Calculated properties

PBEsol run on NbO6ScSr2 (Amm2), +3% isotropic strain within the (010) plane finished: average volume per atom = 13.8 Å³/atom
PBEsol run on CdO2Pb (P2_1/m) finished: ρ = 7.803 g/cc, average nearest-neighbor distance = 2.198 angstrom, lattice parameter β (conventional cell) = 99.79 deg
PBEsol run on O2Zr (Pca2_1) finished: ρ = 6.070 g/cc, average nearest-neighbor distance = 2.068 angstrom, lattice parameter a = 5.258 angstrom, length of lattice vector b = 5.054 angstrom, lattice parameter c = 5.074 angstrom, mean distance between the zirconium site and the 7 closest atoms = 2.156 angstrom [observed: a = 5.26, b = 5.068, c = 5.077 Å (diffraction, on the paper's own axes); O2Zr (monoclinic, P21/c): density = 5.89 g/cm³ (298 K)]
LDA run on PbCdSe2 (P3m1) finished: theoretical Eg^dir = 1.376 eV
r2SCAN run on GaN3Sc2 (P-3m1) finished: CBM effective mass = 0.42 m_e
PBEsol run on Sr2SnRuO6 (I4/m) finished: average volume per atom = 12.6 Å³/atom
PET-OMat-S+D3(BJ) (machine-learned potential) run on O6TiZr2 (Immm), external pressure of 2.5 GPa finished: average volume per atom = 10.3 Å³/atom
PBEsol run on KLiMn3O6 (C2), external pressure of 4 GPa (remark: doubtful) finished: hole effective mass (harmonic mean over directions) = 7.274 m_e